Computed values

With LDA, we obtain for ZrCo6P4 in P-6m2 (+1.2% biaxial strain in the (10-10) plane) a density of states within about 0.4 eV of the Fermi level of 0.690 states/eV per atom.

Calculations on monoclinic C4H7I2NS2 in Cc (+1.6% uniaxial strain parallel to [010]) with PBEsol yield a volume of 15.5 Å³ per atom. In the lab, unstrained C4H7I2NS2 (Cc) shows a volume of 15.58 Å³/atom (293 K, diffraction).

With LAK, we obtain for orthorhombic Zn2CdSe3 in Cmc21 (using the Zn2CdS3 cell parameters) an electron effective mass of 0.16 electron masses.

With N12, we obtain for trigonal Ga6N4PAs in P3m1 a bulk modulus of 123 GPa.

Calculations on monoclinic SnSi3O8 in C2 ((001) plane strained biaxially by +4.5%, remaining dimensions unchanged) with MACE-MPA-0+D3(BJ) (machine-learned potential) yield a mean in-plane stress, positive in tension of 0.899 GPa.

With PET-OMat-S+D3(BJ) (machine-learned potential), we obtain for rhombohedral Ga2SeS in R3m a lowest optical phonon at the zone centre (negative if imaginary) of 58.67 cm⁻¹.

Calculations on CoPdNi4 in C2/m (+1.5% uniaxial strain along [100]) with HSE06 yield a computed band gap of 0.00 eV.

With LDA, we obtain for monoclinic C2H6N4Se2 in P21/c an electron effective mass of 3.44 electron masses.

Calculations on trigonal Nb3CrAl2B2 in P3m1 with MS0 yield a density of states within about 0.2 eV of the Fermi level of 0.451 states/eV per atom.

With r2SCAN, we obtain for tetragonal CrRhPtPd in P4mm ((100) plane strained biaxially by +1.5%) a volume of 14.6 Å³ per atom.

With MACE-MPA-0+D3(BJ) (machine-learned potential), we obtain for Zn2CdTe3 in Cmc21 a lowest optical phonon at the zone centre (negative if imaginary) of 32.81 cm⁻¹.

Calculations on La2Rh4FeSb3 in P-4m2 with rMGGAC yield a magnetic moment of 0.29 μB per atom.

Calculations on monoclinic Ti6Sb2O in C2/m with PBEsol yield an elastic Debye temperature of 344.6 K.

With HSE06, we obtain for monoclinic magnesium orthogermanate in C2/m (using the Mg2SnO4 cell parameters) (remark: doubtful: a control may not isolate what it is meant to, or may not be quite as described) an electron effective mass of 0.34 electron masses.

Calculations on CsLaS2 in P63/mmc with PBEsol yield a bulk modulus of 40 GPa.

Calculations on rhombohedral Mo2Co3 in R-3m with PET-OMat-S (machine-learned potential) yield a formation energy of 0.22 eV per atom.

With PBEsol, we obtain for orthorhombic Mg2Pb3S3Se2 in Imm2 a formation energy of -0.81 eV per atom.

Calculations on Sr3MoO6 in C2/m (at 20 GPa) with PBEsol yield an onset of strong absorption (10 per μm) of 3.008 eV, a reflectance at 589 nm of 17.55 %, a refractive index at 589 nm of 2.442, an extinction coefficient at 589 nm of 0.000, a refractive index at 193 nm of 2.052 and an extinction coefficient at 193 nm of 0.110.

With r2SCAN+D4, we obtain for α-carbon monoxide in P213 a volume of 20.2 Å³ per atom.

Calculations on hexagonal V4ZnC2As in P-6m2 (-1.5% uniaxial strain parallel to [11-20]) with HSE06 yield a computed band gap of 0.00 eV.

With MS2, we obtain for Ge2AsP in Amm2 (remark: doubtful: it includes the strain energy of another functional's geometry) a formation energy of 0.06 eV per atom.

With MS1, we obtain for tetragonal CoPt3Al12 in P4/mmm ((001) plane strained biaxially by -2.25%, remaining dimensions unchanged) a density of states within about 0.4 eV of the Fermi level of 0.387 states/eV per atom and a mean in-plane stress, positive in tension of -8.452 GPa.

Calculations on trigonal sulfur in P3221 ((11-20) plane strained biaxially by +3%) with HSE06+D3 yield a lattice constant a of 8.181 Å, a lattice constant c of 4.456 Å, a density of 1.898 g/cm³, a mean distance to the nearest neighbour of 2.055 Å, a shortest distance from S to its first shell of neighbours of 2.053 Å and a longest distance from S to its first shell of neighbours of 2.058 Å. In experiments on unstrained S (α, orthorhombic, Fddd), the density is 2.09 g/cm³ (298 K).

Calculations on monoclinic In8AsP3Sb4 in C2 with r2SCAN yield a mean distance from the In site to its 4 nearest neighbours of 2.709 Å.